First-principles data

Measurements on Ga0.25Al0.75As (alloy, F-43m) find a band gap of 2.0 eV (300 K, indirect, Schottky barrier photoresponse). When Al₃GaAs₄ [P-43m] is calculated with DD-r²SCANH with spin-orbit coupling, the calculated band gap is 2.0 eV.
We ran HSE06 on Sn₂SrO₃ [Pcca] and found that its calculated band gap is 3.0 eV.
Measurements on BaHf0.5Ti0.5O3 (alloy, amorphous) find an optical gap of 4.6 eV (film, spectroscopic ellipsometry). We ran HSE06 on TiHfBa₂O₆ [P4mm] and found that its calculated band gap is 4.1 eV.
We ran HSE06 on Ga₂SiTe [P-4m2] and found that its calculated band gap is 0.8 eV.
When CoCu₂TeO₆ [I2₁2₁2₁] is calculated with r²SCAN+U, the calculated band gap is 1.3 eV.
When Sn₁₅La₄Sr [P4/mmm] (non-spin-polarized) is calculated with r2SCAN, the calculated band gap is 0.0 eV.
When Ti₂BaNa₄Si₁₀B₂O₃₀ [P-1] is calculated with DD-RSH-CAM with spin-orbit coupling, the calculated band gap is 8.3 eV.
We ran r2SCAN on InPd₂Ho₂ [P4/mbm] (remark: 4f levels left out) and found that its calculated band gap is 0.0 eV.
We ran r2SCAN on Cu₂Sc₆O [C2/m] and found that its calculated band gap is 0.0 eV.
Experimentally, GaS (3-layer polytype, R-3m) has a band gap of 2.55 eV (film, room-temperature photoluminescence). When GaS (gallium(II) sulfide) [R-3m] is calculated with HSE06+D3, the calculated band gap is 2.2 eV.
We ran DD-r²SCANH with spin-orbit coupling on BaGeTeO₆ [P312] and found that its calculated band gap is 6.7 eV.
When Zr₃HfC₄ [Pm-3m] is calculated with r2SCAN, the calculated band gap is 0.0 eV.
When Sn₁₆Ti₇ZrO₃₂ [I222] is calculated with r²SCANh, the calculated band gap is 1.9 eV.
We ran HSE06 on Ag16InAl7B8O32 [I-4] and found that its calculated band gap is 1.9 eV.
We ran HSE06 on orthorhombic manganese orthovanadate and found that its calculated band gap is 3.0 eV.
When TlBrF [Pm] is calculated with HSE06+D3, the calculated band gap is 2.9 eV.
When CuKTe [P2₁/m] (non-spin-polarized) is calculated with r²SCAN+rVV10, the calculated band gap is 1.1 eV.
We ran r²SCAN+rVV10 on InCd₂AgS₄ [Pmn2₁] and found that its calculated band gap is 1.2 eV.
We ran HSE06 on Hg₂MgTe₃ [Cc] and found that its calculated band gap is 1.0 eV.
We ran r²SCAN+rVV10 on Li2GeTe3 [Imm2] and found that its calculated band gap is 0.1 eV.
We ran HSE06 on Ga24OsB7N32 [P1] and found that its calculated band gap is 2.1 eV.
When Rb8Na15AgSb8Se32 [I-4] is calculated with HSEsol, the calculated band gap is 2.2 eV.
We ran r²SCAN+rVV10 on olivine-type Mg₂SiSe₄ and found that its calculated band gap is 2.6 eV.
When CrHg₁₅Cu₃₂O₆₄ [I-4] is calculated with r²SCAN+U, the calculated band gap is 0.0 eV.